Simulation summary

| Formula | Symmetry | Case | Functional | Remark | Highest optical phonon frequency at Γ [cm⁻¹] | experiment |
|---|---|---|---|---|---|---|
| Re₂WTaP₄ | Amm2 | - | PET-OMat-S (machine-learned potential) | without LO-TO splitting | 437 | - |
| CdCu | Pm3̄m | +1.5% biaxial strain parallel to (001), zero out-of-plane strain | PET-OMat-S (machine-learned potential) | without LO-TO splitting | 144 | - |
| Sn₂ZnNi | P3̄m1 | - | PET-OMat-S (machine-learned potential) | without LO-TO splitting | 222 | - |
| ceria (cerium(IV) oxide) | Fm3̄m | (001) biaxial strain, ε = +1% | GGA-PBEsol | without LO-TO splitting | 441 | unstrained CeO2 (fluorite, Fm-3m): highest zone-centre phonon = 465 cm⁻¹ |
| NiRu₂HfSi₄ | Pm | - | PET-OMat-S (machine-learned potential) | without LO-TO splitting | 444 | - |
| niobium monophosphide | I4₁md | (110) biaxial strain, ε = -3% | GGA-PBEsol | without LO-TO splitting | 433 | unstrained NbP (non-centrosymmetric body-centred tetragonal (NbAs type), I41md): highest zone-centre phonon = 389.2 cm⁻¹ (single crystal, 300 K, polarized micro-Raman) |
| Hf₂SrBaO₆ | Pmm2 | - | GGA-PBE | without LO-TO splitting | 746 | - |
| CdZnSSe | R3m | +1% biaxial strain in the (0001) plane | PET-OMat-S (machine-learned potential) | without LO-TO splitting | 259 | - |
| cadmium(II) chloride | - | freestanding sheet, uniaxial ΔL/L_0 = +2% along the in-plane direction orthogonal to a shortest lattice vector | SevenNet-0+D3(BJ) (machine-learned potential) | without LO-TO splitting | 200 | - |
| Sn₃Hf₄ | P6/mmm | - | PET-OMat-S (machine-learned potential) | without LO-TO splitting | 238 | - |
| LaCsTe₂ | R3̄m | - | LDA | without LO-TO splitting | 146 | - |
| table salt | Fm3̄m | with the lattice vectors of NaBr | GGA-PBE | doubtful; without LO-TO splitting | 100 | unstrained NaCl (NaCl type, Fm-3m): zone-centre TO phonon = 162 cm⁻¹ |